r²SCAN+SOC gives tetragonal CsCuC2 [P4/mmm, tetragonal] a ΔEf of 0.17 eV/atom.
optB88-vdW predicts that cubic ScPtPdIn [F-43m, cubic] has a ΔEf of -0.91 eV/atom.
DFT (PBEsol) predicts that tetragonal YCoP2 [I-4m2, tetragonal] has a ΔEf of -1.08 eV/atom.
vdW-DF-cx gives tetragonal La5AgS8 [I-4, tetragonal] (remark: doubtful: it includes the strain energy of another functional's geometry) a ΔEf of -2.12 eV/atom.
PET-OMAD-S (machine-learned potential) gives monoclinic Y2BiSbS6 [Pm, monoclinic] a ΔEf of -1.23 eV/atom.
r²SCAN+D3(BJ) predicts that trigonal Zr2SnS5Se [P3m1, trigonal] has a ΔEf of -1.40 eV/atom.
MACE-MPA-0 (machine-learned potential) gives MoPtNi2 [I-4m2] a ΔEf of -0.20 eV/atom.
DFT (PBEsol) predicts that LiInSb [P-3m1] has a ΔEf of -0.29 eV/atom.
OFR2 predicts that orthorhombic Hf2CrN3 [Immm, orthorhombic] (remark: doubtful: it includes the strain energy of another functional's geometry) has a ΔEf of -1.56 eV/atom.
As measured, Pd3In (I4/mmm) has a formation enthalpy of -212.6 kJ/mol (powder, 320 K, liquid-tin solution calorimetry). PET-MAD-S 1.6 (machine-learned potential) gives Pd3In [P63/mmc] a ΔEf of -0.48 eV/atom.
r2SCAN meta-GGA gives cubic HfRhNiSn [F-43m, cubic] a ΔEf of -0.62 eV/atom.
DFT-LDA predicts that Ga3AlSb2As2 [Pm] (remark: doubtful: it includes the strain energy of another functional's geometry) has a ΔEf of -0.21 eV/atom.
r²SCAN+rVV10 gives Ru4NiPdAl4 [Amm2] a ΔEf of -0.45 eV/atom.
vdW-DF3-opt1 predicts that tetragonal LaIr2B2C [I4/mmm, tetragonal] has a ΔEf of -0.60 eV/atom.
r2SCAN meta-GGA gives monoclinic CsRb2InBr2Cl2 [P2/m, monoclinic] a ΔEf of -1.81 eV/atom.
PET-MAD-S 1.6 (machine-learned potential) gives tetragonal W2Rh2CuAl3 [P4mm, tetragonal] a ΔEf of -0.11 eV/atom.